Calculated properties

Compound, Space group, Case, Functional, Remark, Result, measured
K2O, P-3, -, PBE+D3(BJ), -, hole effective mass (harmonic mean over directions) 3.314 mₑ, -
SnPS3, R-3, "2D form, thickness 1 layer", rev-vdW-DF2, -, hole effective mass (harmonic mean over directions) 0.474 mₑ, -
YTaO4, P21, -, PBE, -, hole effective mass (harmonic mean over directions) 1.847 mₑ; GH 80.37 GPa; isotropic Young's modulus in the Voigt–Reuss–Hill (VRH) scheme 206.0 GPa; maximum zone-centre phonon frequency ω_max of the modelled cell 759.2 1/cm, "YTaO4 (P2/c): Young's modulus = 182 GPa (film, nanoindentation)"
NaAgTiWO6, R3, -, LDA+U, doubtful, hole effective mass (harmonic mean over directions) 2.052 mₑ; enthalpy of mixing ΔH_mix from the R3 end members Na2TiWO6 and Ag2TiWO6 -0.433 meV per atom, -
ZrAsBr, P3m1, "2D form, thickness 1 layer", r²SCAN, doubtful, hole effective mass (harmonic mean over directions) 0.854 mₑ, -
Hg3AsSe3SI, P63mc, -, PBEsol+D3(BJ), -, hole effective mass (harmonic mean over directions) 1.277 mₑ, -
Al3InGa2Sb6, P1, -, PBE, -, hole effective mass (harmonic mean over directions) 0.078 mₑ; enthalpy of mixing ΔH_mix from the Cc end members In2GaSb3 and Al2GaSb3 3.386 meV per atom, -
Bi2Sb2Se3S3, Pm, -, r2SCAN+D3(BJ), -, hole effective mass (harmonic mean over directions) 0.257 mₑ, -
W3MoO12, P4/mmm, -, PBEsol, doubtful: the gap is so narrow that the bands may be inverted, hole effective mass (harmonic mean over directions) 1.734 mₑ, -
Cs2InAlBr2Cl4, I4/mmm, -, PBEsol, -, hole effective mass (harmonic mean over directions) 0.798 mₑ; maximum zone-centre phonon frequency ω_max of the modelled cell 331.1 1/cm, -
In2Ga3P5, Imm2, -, PBE+D3(BJ), -, hole effective mass (harmonic mean over directions) 0.181 mₑ, -
NaBiZrTiO6, Cm, -, PBE, doubtful, hole effective mass (harmonic mean over directions) 1.685 mₑ, -
Lu4AlGa3O12, R3, -, MS2, -, hole effective mass (harmonic mean over directions) 1.892 mₑ, -
Al4As2PSb, Cm, -, LAK, -, hole effective mass (harmonic mean over directions) 0.278 mₑ, -
Mg3ZnSO3, Amm2, -, mBJ, -, hole effective mass (harmonic mean over directions) 0.684 mₑ, -
Pd3P2S8, P-3m1, -, PBE+D3(BJ), -, hole effective mass (harmonic mean over directions) 1.227 mₑ, -
Zr2GeSi3N8, R3m, -, GLLB-SC, doubtful, hole effective mass (harmonic mean over directions) 0.695 mₑ, -
BiSbSTe2, R3m, -, PBEsol+D3, -, hole effective mass (harmonic mean over directions) 0.179 mₑ, -
ZrSn2Se6, -, 2D form, PBE, doubtful: the gap is so narrow that the bands may be inverted, hole effective mass (harmonic mean over directions) 0.224 mₑ, -
Al5P4As, R3m, -, LDA, -, hole effective mass (harmonic mean over directions) 0.387 mₑ, -
Bi2Sb2Se3Te3, Cm, "2D form, 2 monolayers", PBE+D3(BJ), -, hole effective mass (harmonic mean over directions) 0.318 mₑ, -
BaSrZrO4, Cmcm, -, r²SCAN, doubtful, hole effective mass (harmonic mean over directions) 1.618 mₑ, -
TeSeO6, P21/c, -, PBE+D3(BJ), doubtful, hole effective mass (harmonic mean over directions) 1.854 mₑ, -
Al5P2As3, Imm2, -, r²SCAN, -, hole effective mass (harmonic mean over directions) 0.309 mₑ, -
WMoS3Se, Cm, "sheet, 2 layers", rev-vdW-DF2, -, hole effective mass (harmonic mean over directions) 1.253 mₑ, -
CdHgZnS3, P3m1, -, PBEsol, -, hole effective mass (harmonic mean over directions) 0.185 mₑ; GH 19.91 GPa; isotropic Young's modulus in the Voigt–Reuss–Hill (VRH) scheme 54.17 GPa; elastic stiffness constant C11 92.35 GPa; elastic stiffness constant C12 47.54 GPa, -
ScIn2Al3Mg3O12, Cm, -, LDA, doubtful, hole effective mass (harmonic mean over directions) 2.257 mₑ, -
GeSnSi2O8, Immm, -, PBE, -, hole effective mass (harmonic mean over directions) 1.382 mₑ; GH 133.1 GPa; isotropic Young's modulus in the Voigt–Reuss–Hill (VRH) scheme 333.6 GPa; maximum zone-centre phonon frequency ω_max of the modelled cell 853.4 1/cm; enthalpy of mixing ΔH_mix from the Immm end members GeSi3O8 and GeSn3O8 77.48 meV per atom; Poisson's ratio (Hill) 0.254, -
GaVC2, P63mc, -, WC, -, hole effective mass (harmonic mean over directions) 0.778 mₑ, -
PbZnO2, P4mm, -, LDA, doubtful: it relaxed to a cell whose proportions differ from the given one's by over 8%, hole effective mass (harmonic mean over directions) 0.809 mₑ, -
AlIn2B3N6, Cm, -, PBEsol, doubtful, hole effective mass (harmonic mean over directions) 0.564 mₑ, -
W2Mo2Se6TeS, P3m1, -, GLLB-SC, -, hole effective mass (harmonic mean over directions) 1.219 mₑ, -